| Compound | Symmetry | Method | Remark | Calculated electronic band gap [eV] | experiment |
|---|---|---|---|---|---|
| Zn$_{2}$NCl | Pna2$_{1}$ | HSE06 | - | 3.61 | band gap 3.21 eV |
| SrMg$_{9}$Ag$_{3}$ | C2/m | r²SCAN | - | 0.00 | - |
| Ho$_{2}$Hf$_{2}$O$_{7}$ pyrochlore | - | HSE06 | 4f levels left out | 4.56 | - |
| Li$_{2}$Sn$_{2}$S$_{3}$ | C2/m | HSE06 | - | 1.58 | - |
| LiBiS2 | R-3m | G0W0 with spin-orbit coupling | - | 1.43 | - |
| Ti$_{15}$VS$_{32}$ | R$\bar{3}$m | r2SCANh | - | 0.24 | - |
| Ca5Al6O14 | Cmc21 | HSE06 | - | 5.99 | - |
| Ba2CrMoO6 | Fm-3m | r²SCAN | - | 0.00 | - |
| ZnGeAsP | Cc | HSE06 | - | 1.63 | - |
| Ta$_{6}$Mo$_{5}$Fe | Immm | r²SCAN | - | 0.00 | - |
| SbAsS$_{3}$ | Pnma | HSE06 | - | 1.28 | SbAsS3 (amorphous): optical gap 1.93 eV (film, 298 K, indirect allowed Tauc fit, as-prepared, optical transmission) |
| LiMgIrGa | F-43m | r²SCAN | - | 0.00 | - |